DFT results

compound & space group & system & theory & remark & result & experimental value \\
\hline
Al7 Cu5 Sr1 & Imm2, no. 44 & - & r²SCAN & - & density 5.01 g/cm³; energy above competing phases 46 meV/atom; cohesive energy 3.84 eV/atom; states at Fermi level 0.23 per eV per atom & - \\
Cd1 Ge1 I4 & C2/m, no. 12 & - & r²SCAN+rVV10 & - & net moment 0.00 μB per atom & - \\
Cu2 O5 Rh1 & C2/c, no. 15 & - & r²SCAN & - & bulk modulus 180 GPa & - \\
Be1 Cl4 Tl2 & P21/m, no. 11 & - & r²SCAN+rVV10 & - & net moment 0.00 μB per atom & - \\
SrIn2S4 & Pnma & - & HSE06 with spin-orbit coupling & - & excess of the least direct gap over the band gap by HSE06 with spin-orbit coupling 0.14 eV; narrowing of HSE06's band gap by spin-orbit coupling 0.00 eV & - \\
calcium tellurite & P21, no. 4 & - & a hybrid's calculation of manganese's light (HSE06 ΔSCF on r²SCAN+U's structure, scaled to measurement) & - & energy of Mn²⁺'s emission 1.855 eV & - \\
As1 Sb1 Se3 & Pnma, no. 62 & neutral Vac_Se, at the Se-rich extreme & HSE06+D3 & - & defect formation energy 1.67 eV & - \\
C6 Ti5 W1 & C2/m, no. 12 & (131) facet & RPBE & on (131), O next to Ti, H to C and Ti & barrier to splitting gaseous H2O in RPBE 0.25 eV; barrier to splitting adsorbed H2O in RPBE 0.51 eV; transition-state energy for splitting H2O in RPBE 0.25 eV & - \\
Fe1 N2 Sr2 & P-1, no. 2 & neutral Vac_N, at the N-rich extreme & r²SCAN & - & defect formation energy 2.30 eV & - \\
PdCr2O6 & Pnnm & - & r²SCAN & - & volume 10.2 Å³ per atom & - \\
La4 N1 Zn2 & C2/m, no. 12 & (11-2) facet & r²SCAN & - & surface energy 0.77 J/m² & - \\
F5 Ho1 K2 & Pnma, no. 62 & - & r²SCAN+rVV10 & - & energy of formation -3.84 eV per atom & - \\
Co4 Ge4 H1 Mg4 & P-42m, no. 111 & - & r²SCAN & - & energy of formation -0.13 eV per atom & - \\
C1 N2 Zr8 & C2/m, no. 12 & - & r²SCAN & - & energy of formation -0.88 eV per atom & - \\
Cu16 Hg1 S32 Si8 Zn7 & Cm, no. 8 & - & r²SCANh & - & energy of formation -0.70 eV per atom & - \\
Nb1 Ta2 Te6 & Cm, no. 8 & - & r²SCAN+D4 & - & shear modulus 24 GPa; Young's modulus 59 GPa & - \\
beta-zirconium monosilicide & Cmcm, no. 63 & Pb as a dilute alloying solute & r²SCAN & - & heat of solution of Pb 1.45 eV; heat of solution of Pb at saturation 1.52 eV; change of volume by one atom of Pb 13.4 Å³ & - \\
strontium pyroniobate & Cmc21, no. 36 & - & a search for hops corrected in HSE06 (with a learned potential, which alone relaxed some or all structures) & - & migration barrier for interstitial Cu along the easiest path, by HSE06 0.115 eV & - \\
Sc10Sn3Sb3 & P-62m & (0001) surface & r²SCAN & on the Sc side of (0001), with the saddle 0.19 eV below the gas & barrier to splitting gaseous H2 in r2SCAN 0 eV & - \\
O10 Sn3 Ti2 & Cmm2, no. 35 & (010) facet & PET-MAD & - & adsorption energy of whole H2O by a learned potential, which relaxed the structures -1.06 eV & - \\
Al8 Ge1 & I4/mmm, no. 139 & - & revTPSS & - & energy of formation 0.02 eV per atom & - \\
Cs3InO3 & P21/c & - & an optimally tuned hybrid (PBE-based, with a spin-orbit correction) & - & calculated excess of the least direct gap over the band gap, by the optimally tuned hybrid 0.01 eV & - \\
gallium arsenate & I-4, no. 82 & NSP calculation & r²SCAN & - & density 3.57 g/cm³; cohesive energy 4.48 eV/atom & GaAsO4 (hexagonal, P3121): density 4.2 g/cm³ \\
BaMnGaF7 & C2/c & - & r²SCAN+U & - & net moment 0.00 μB per atom & - \\
Ba15 Mo1 Sn8 Te24 & P1, no. 1 & - & PBEsol & - & volume 37.9 Å³ per atom & - \\
As1 Pd1 Sn1 & P21/c, no. 14 & - & r²SCAN+rVV10 & - & net moment 0.00 μB per atom & - \\
Bi2 In1 Li3 & P-3m1, no. 164 & - & r²SCAN+rVV10 & - & volume 21.7 Å³ per atom & - \\
Ca4Al2Si2O11 & C2 & neutral O vacancy, O-rich & PBE0 & - & defect formation energy 5.51 eV & - \\
Mg4 Se5 Zn1 & R3m, no. 160 & neutral Vac_Zn, at the Zn-rich extreme & r²SCAN & - & defect formation energy 3.97 eV & - \\
Hf1 O4 V1 & C2/m, no. 12 & - & r²SCAN & - & density 6.27 g/cm³; energy above competing phases 59 meV/atom; cohesive energy 6.89 eV/atom & - \\
BaSr7Mn4Ge8O4S24 & Cm & - & HSE06 & - & calculated band gap with spin-orbit coupling 3.42 eV & - \\
Sc1 Tc2 W1 & Fm-3m, no. 225 & (110) facet & r²SCAN & on (110), next to Sc and Tc & barrier to splitting adsorbed CH4 in r2SCAN 0.48 eV; barrier to splitting gaseous CH4 in r2SCAN 0.361 eV; transition-state energy for splitting CH4 in r2SCAN 0.36 eV & - \\